Li2In2GeSe6 (Cc): theory against experiment

### Density
| source | value | notes |
|---|---|---|
| r²SCAN+rVV10 | 4.63 g/cm³ | calculated |
| r2SCAN | 4.5 g/cm³ | calculated |
| experiment | 4.642 g/cm³ | monoclinic, X-ray density |

### Volume
| source | value | notes |
|---|---|---|
| SCAN | 26.3 Å³/atom | calculated |
| PBE0 | 26.57 Å³/atom | calculated |
| r²SCAN+rVV10 | 25.77 Å³/atom | calculated |
| r2SCAN | 26.52 Å³/atom | calculated |
| PBE | 27.25 Å³/atom | calculated |
| rVV10 | 26.74 Å³/atom | calculated |
| vdW-DF-cx | 25.54 Å³/atom | calculated |
| PBEsol | 25.43 Å³/atom | calculated |
| LDA | 24.31 Å³/atom | calculated |
| r²SCANh | 26.39 Å³/atom | calculated |
| BEEF-vdW | 27.59 Å³/atom | calculated |
| HSE06 | 26.63 Å³/atom | calculated |
| vdW-DF2 | 29.03 Å³/atom | calculated |
| revPBE | 28.65 Å³/atom | calculated |
| experiment | 25.68 Å³/atom | 296 K, diffraction |

### Band gap
| source | value | notes |
|---|---|---|
| evGW0, on the r²SCAN+rVV10 structure | 2.87 eV | calculated |
| PBE0, on the r²SCAN+rVV10 structure | 2.83 eV | calculated |
| r²SCAN0, on the r²SCAN+rVV10 structure | 3.05 eV | calculated |
| PBEsol | 1.13 eV | calculated |
| HSE06 | 2.16 eV | calculated |
| an optimally tuned hybrid with spin-orbit coupling, on the r²SCAN+rVV10 structure | 2.62 eV | calculated |
| CAM-B3LYP, on the r²SCAN+rVV10 structure | 4.77 eV | calculated |
| LDA | 1.12 eV | calculated |
| PBE | 1.17 eV | calculated |
| PBE0 | 2.86 eV | calculated |
| BEEF-vdW | 1.23 eV | calculated |
| r2SCAN | 1.65 eV | calculated |
| vdW-DF2 | 0.90 eV | calculated |
| r²SCAN+D3 | 1.65 eV | calculated |
| experiment | 2.3 eV | - |